As measured, Tm2ZnS4 (Pnma) has a volume of 23.21 Å³/atom (diffraction).
Q: What does r²SCAN give for Tm2ZnS4 in Pnma?
A: The V/N is 23.0 A^3/atom.

Q: What does r²SCAN and r²SCAN+rVV10 give for the cadmium zinc selenide CdZnSe2 in Cm (remark: signs depend on the cell's orientation)?
A: The r11 is -3.26 pm/V, the r42 is 2.76 pm/V, the r23 is 2.46 pm/V, the r31 is 1.97 pm/V, the r53 is 1.90 pm/V and the r33 is -1.69 pm/V.

Q: What does r²SCAN give for Al8 C3 N4 in R-3m (temperature: 300 K)?
A: The median mean free path of heat carriers is 65 nm, the median speed of heat-carrying phonons is 5.2 km/s and the median heat-carrier lifetime is 12 ps.

Q: What does r²SCAN give for L10 CoNi?
A: The mean on-site interatomic force constant (IFC) for Co is 163 N/m and the mean on-site interatomic force constant (IFC) for Ni is 165 N/m.

Task: estimate the r²SCAN+SOC result for n-type carriers in NaCl-type barium monoxide.
Answer: 600 K Seebeck coefficient when doped to 1e+18 carriers per cubic centimeter -605 μV K⁻¹, 600 K Seebeck coefficient when doped to 1e+19 carriers per cubic centimeter -408 μV K⁻¹, 600 K Seebeck coefficient when doped to 1e+20 carriers per cubic centimeter -216 μV K⁻¹ and 600 K Seebeck coefficient when doped to 1e+21 carriers per cubic centimeter -70 μV K⁻¹

Task: estimate the r²SCAN+rVV10 result for the strontium palladium fluoride SrPd2F6 in C2/m (remark: has imaginary modes; without LO-TO splitting).
Answer: maximum zone-center phonon frequency (no LO-TO splitting) 542 1/cm

Task: estimate the r²SCAN+U and HSE06 result for Sr3CrSn2O9 in C2/m (remark: has imaginary modes).
Answer: high-frequency relative permittivity 4.36, index of refraction (n) 2.09, linear birefringence 0.097, R (below E_g) 0.124, electronic polarizability 23.9 Å³ per formula unit and highest longitudinal-optic (LO) polar mode frequency 842 1/cm

Q: What does PBEsol+SOC give for the iridium zinc boride Ir2ZnB2 in I4/mmm?
A: The ħΩ_p is 2.5 eV, the Fermi-surface rms of the electron group velocity is 0.49 ×10⁶ m/s, the total density of states at E_F (spin up + spin down) is 0.11 per eV per atom, the electron-phonon interaction constant λ_el-ph is 0.09, the transport electron-phonon coupling constant is 0.08 and the energy below which phonons contribute 50% of the transport coupling constant λ_tr is 15 meV.